First-principles data

compound	space group	system	functional	remark	result	expt.
Na2Zn16Al	R3m, No. 160	-	r2SCAN	-	net magnetic moment 0.00 μB per atom	-
RbLiZn3O4	Cm, No. 8	carriers: holes	HSE06 with spin-orbit coupling where it matters, averaged at 300 K, over all directions	-	mean hole mass in HSE06 2.01 mₑ	-
MgCdGe2P4	I-4	-	r2SCAN	-	lattice thermal conductivity in its best direction at 300 K by the Boltzmann equation in r2SCAN 13.88 W/(m K)	-
Sr2Cu3O4Cl2	I4/mmm, No. 139	-	r2SCAN	-	volume 17.2 Å³ per atom	volume 17.07 Å³/atom (diffraction)
(100) MgHf4N5 surface	I4/m, No. 87	-	r2SCAN	-	work function 2.39 eV	-
SrSiF6	R-3m, No. 166	-	HSE06	-	calculated least direct gap 10.20 eV	-
Hf2AlSi2	P4/mbm, No. 127	-	r2SCAN, intrinsic part, bands filled at 300 K	-	spin Hall conductivity in r2SCAN -467 ħ/e S/cm; spin Hall conductivity in r2SCAN with the spin along its own flow 332 ħ/e S/cm	-
Sc5SiTe4	I4/m, No. 87	-	r2SCAN+rVV10	-	volume 24.5 Å³ per atom	-
Sc3NiSi3	C2/m, No. 12	-	r2SCAN	-	shear modulus 77 GPa; Young's modulus 191 GPa	-
AgAuO2	C2/m	-	r2SCAN	-	formation energy -0.18 eV per atom	-
orthorhombic Ti3Sn	-	-	r2SCAN+rVV10	-	calculated band gap 0.00 eV	-
Cd2Zn2Te3Se	C2, No. 5	-	r2SCAN+rVV10	-	volume 29.6 Å³ per atom	-
ordered ZnTe0.8S0.2	Imm2, No. 44	temperature: 900, bands: hse06, doping: 19	Boltzmann transport with scattering in proportion to the density of states (r2SCAN's bands fitted to HSE06's, with spin-orbit coupling)	-	Seebeck coefficient with 10¹⁹ electrons per cm³ at 900 K, with scattering in proportion to the density of states -151 μV/K; Seebeck coefficient with 10¹⁹ holes per cm³ at 900 K, with scattering in proportion to the density of states 321 μV/K	-
(301) Zr4Ga5 surface	I4/mmm, No. 139	-	r2SCAN	-	surface energy 1.57 J/m²	-
CaSb3O6	R-3, No. 148	-	r2SCAN+rVV10	-	width of the hyperbolic range of photon energy 0.30 eV; chroma C* 6; lightness L* 43; redness a* 6; yellowness b* 1; least plasma energy over polarisations 0.95 eV	-
Cs2AgNdBr6	Fm-3m, No. 225	-	HSE06	4f levels left out	calculated least direct gap 4.77 eV; calculated band gap with spin-orbit coupling 4.51 eV	-
MgIrBr6	C2	-	r2SCAN	-	formation energy -0.83 eV per atom	-
La(CN2)Cl	P21/m, No. 11	-	r2SCAN+rVV10	-	formation energy -1.53 eV per atom	-
AgZnInTe3	Cm	-	r2SCAN, harmonic	-	top of the phonon spectrum by r2SCAN 195 cm⁻¹; lowest phonon among the waves that double the cell (negative if imaginary) by r2SCAN 25 cm⁻¹; ratio of the lowest phonon gap's upper edge to its lower (1 if there is no gap) by r2SCAN 1.05; root-mean-square displacement of In along one axis at 0 K by r2SCAN 0.0438 Å; mean frequency of In's vibrations by r2SCAN 114 cm⁻¹; mean force constant of In by r2SCAN 111 N/m	-
GdNbO4	C2/c, No. 15	-	HSE06	-	calculated least direct gap 5.37 eV	optical gap 4.93 eV (from a fit that allows for excitons, at an unstated temperature, by diffuse reflectance, on a powder)
K2CuNbS4	Fddd	-	perturbation theory (r2SCAN)	-	electronic permittivity, as AMSET was given it 4.4	-
PtCu7	Fm-3m, No. 225	-	the Boltzmann equation for a metal (r2SCAN, scaled by Ziman's formula, with PBEsol's spin-orbit correction)	-	phonon-limited resistivity at 77 K by Ziman's formula in r2SCAN, with any correction for spin-orbit coupling 0.56 μΩ cm	-
TmNiSi2	Cmcm	-	r2SCAN with the coupling to phonons	-	Sommerfeld coefficient γ in r2SCAN, with any correction for spin-orbit coupling 4.25 mJ/(mol K²)	-
AlSiCN	Pmc21, No. 26	-	r2SCAN	-	electronic permittivity by r2SCAN 5.41	-